{"formula": "fluorite CdF2", "sg": "Fm-3m", "xc": "WC", "electron effective mass m* [mₑ]": 0.37, "experiment": "electron mass = 0.4 m_e"}
{"formula": "half-Heusler LuNiSb", "sg": "F-43m", "xc": "PBEsol", "atomic volume [Å³ per atom]": 20, "experiment": "volume = 20.04 Å³/atom (diffraction)"}
{"formula": "CoCuAg2", "sg": "Fm-3m", "xc": "PET-OMat-S (machine-learned potential)", "remark": "without LO-TO splitting", "highest-frequency Γ mode without LO–TO splitting [1/cm]": 192}
{"formula": "LuZnSn", "sg": "F-43m", "xc": "optB88-vdW", "density of states within about 0.2 eV of the Fermi energy [states/eV per atom]": 0.561, "mean carrier speed at the Fermi energy [10⁵ m/s]": 6.042}
{"formula": "β1-Ni3Si", "xc": "GFN1-xTB (tight binding)", "remark": "without LO-TO splitting", "highest-frequency Γ mode without LO–TO splitting [1/cm]": 159}
{"formula": "InAlP2", "sg": "P3m1", "case": "ε_biax = -1.6% in the (0001) plane", "xc": "GLLB-SC", "orientationally averaged effective hole mass (harmonic average) [mₑ]": 0.357}
{"formula": "zinc blende ZnO", "case": "-1.2% uniaxial deformation along [110]", "xc": "PBEsol", "electron effective mass m* [mₑ]": 0.12, "experiment": "unstrained ZnO (wurtzite, P63mc): electron mass = 0.23 m_e (band mass, high-frequency limit, cyclotron resonance)"}
{"formula": "TiGeO4", "sg": "Cmmm", "xc": "PBEsol", "crystallographic density Dx [g/cm3]": 5.165, "average nearest-neighbor distance [Å]": 1.910, "lattice parameter a [Å]": 6.394, "unit-cell edge length b [Å]": 6.420, "lattice constant c [Å]": 2.890, "average distance from the Ti site to its 6 nearest neighbors [Å]": 1.945}
{"formula": "LaI2", "sg": "Fm-3m", "xc": "LDA", "density of states within about 0.2 eV of the Fermi energy [states/eV per atom]": 1.708, "mean carrier speed at the Fermi energy [10⁵ m/s]": 1.745}
{"formula": "Pt2Al3", "sg": "P-3m1", "case": "ε_biax = -1.5% in the (0001) plane", "xc": "PW91", "density of states within about 0.2 eV of the Fermi energy [states/eV per atom]": 0.176, "strain energy per atom [meV per atom]": 6.187, "average of the two in-plane principal stresses (tension taken as positive) [GPa]": -3.930}
{"formula": "antifluorite Li2Se", "sg": "Fm-3m", "xc": "LAK", "electron effective mass m* [mₑ]": 0.38}
{"formula": "CuAu-ordered InGaP2", "sg": "P-4m2", "xc": "PBEsol", "atomic volume [Å³ per atom]": 23}